Calculated properties

Calculations on GeO12Si4Sn (C2) with PBE yield a density of 3.221 g/cm³, a mean distance to the nearest neighbour of 1.657 Å, a lattice constant a of 14.41 Å, a lattice constant b of 4.975 Å, a lattice constant c of 9.119 Å and a β of the conventional cell of 128.6 °. Calculations on Cu4Pb2Zr3 (P-62m) with PBE (remark: doubtful: it includes the strain energy of another functional's geometry) yield a formation energy of -0.08 eV/atom. With PBEsol, we obtain for As3Ga2In2Sb (Cm) a bulk modulus of 58 GPa. Calculations on Nb2P4TaV (Cm) with SevenNet-l3i5 (machine-learned potential) yield a bulk modulus of 195 GPa. Calculations on tantalum replacing hafnium (Ta_Hf) in cubic Laves phase HfZn2 (dopant: Ta, 25%) with LDA yield a density of states within about 0.4 eV of the Fermi level of 0.877 states/eV per atom. Calculations on an atomically thin sheet of PtSe8Sn2Zr (P2/m) (layer count 1) with LAK (remark: doubtful: it includes the strain energy of another functional's geometry) yield a formation energy of -0.57 eV/atom. Calculations on Ag3AuLa3Sn4 (Cm) with PBEsol yield a density of states within about 0.4 eV of the Fermi level of 0.303 states/eV per atom and an energy of mixing from La3Ag4Sn4 and La3Au4Sn4 in the C2/m structure of -5.497 meV/atom. With vdW-DF-C09, we obtain for the (001) surface plane of AuNi (C2/m) (t_film = 12.9 Å) (remark: doubtful: it includes the strain energy of another functional's geometry) a surface energy of 2.06 J/m2. Calculations on the (100) surface plane of IrO4Pt (P-42_1m) (t_film = 4.6 Å) with MACE-MPA-0 (machine-learned potential) yield a surface energy of 1.29 J/m2. Calculations on CoNiSi4 (R-3m) with PBEsol yield a volume of 12.6 Å³/atom. With HSE06@PBE, we obtain for the (11-20) surface plane of ClHLi2 (R-3m) (t_film = 8.3 Å) a calculated band gap of 4.60 eV. Calculations on rubidium replacing strontium (Rb_Sr) in tausonite (strontium titanate) (1/8 substitution) with PET-OMat-S (machine-learned potential) yield a substitution energy of 4.33 eV. Calculations on a (001) film of Rb2CaH4 (about 15 Å thick) with HSE06 yield a calculated band gap of 4.04 eV. With PBEsol0, we obtain for perovskite KZnF3 (Pm-3m) a calculated widest gap near the Fermi level of 6.853 eV and a calculated gap between filled and empty levels of 6.853 eV. With LDA, we obtain for the (11-20) surface of In3PAs2 (P3m1) (8.6 Å film) an electron affinity of 4.24 eV. With PET-OMat-S (machine-learned potential), we obtain for the neutral magnesium vacancy (V_Mg) (site 2 of 2) in Mg3O5Zn2 (R-3m) (supercell size: 40 atoms, reference: pure elements) a formation energy of 6.91 eV. With LDA, we obtain for a (001) film of RuCoSi2 (about 9 Å thick, with Pd for the outermost Ru) a work function of 4.85 eV. With PBEsol, we obtain for Cd4S3Te (Pmm2) a volume of 26.7 Å³/atom. With PBE, we obtain for AlInSe3 (R3c) a calculated smallest direct gap of 0.407 eV. Calculations on germanium replacing silicon (Ge_Si) in FeB-type titanium monosilicide (1/16 substitution) with PBE yield a substitution energy of 0.43 eV. With r2SCAN+D3(BJ)-ATM, we obtain for an atomically thin sheet of MoNbSe4 (Cm) (2 layers thick) a work function of 5.68 eV. Calculations on the (10-10) surface plane of GaIn5N6 (P31m) (t_film = 15.6 Å) with HSE06 yield a calculated smallest direct gap of 1.188 eV. With PBE, we obtain for HfNi2Si2 (I4/mmm) a volume of 13.7 Å³/atom. Calculations on the (11-20) surface plane of PbSeSnTe (R3m) (t_film = 8.7 Å) with HSEsol yield a calculated smallest direct gap of 1.208 eV. Calculations on PdAl2O4 (palladium aluminate) (Fd-3m) with PBEsol yield a formation energy of -2.04 eV/atom. Calculations on an atomically thin sheet of CrTaTe4 (Pmn2_1) (layer count 1) with rev-vdW-DF2 yield a formation energy of -0.13 eV/atom. Calculations on the (11-20) surface of In2NAs (P3m1) (3.9 Å film) with PBE yield a surface energy of 0.20 J/m2. Calculations on a neutral arsenic interstitial (As_i) in CuAu-ordered AlAs2In (P-4m2) (32-atom supercell) with PBEsol yield a largest shift of a host atom of 1.347 Å. Measurements on Mg3Ru2 (P4132) find a volume of 16.68 Å³/atom (293 K, diffraction). With PBE, we obtain for Mg3Ru2 (P4_132) a volume of 16.8 Å³/atom. With PET-MAD-S 1.6 (machine-learned potential), we obtain for the (010) surface plane of H4HfZr (C2/m) (t_film = 5.3 Å) a surface energy of 1.85 J/m2. Calculations on the (110) surface plane of Ge2Si3 (C2/m) (7.7 Å layer with hydrogen surface passivation) with PBE0@PBE yield an ionization energy of 5.56 eV. Calculations on LiNaNbO6Ta (R3) with PBEsol yield a bulk modulus of 117 GPa.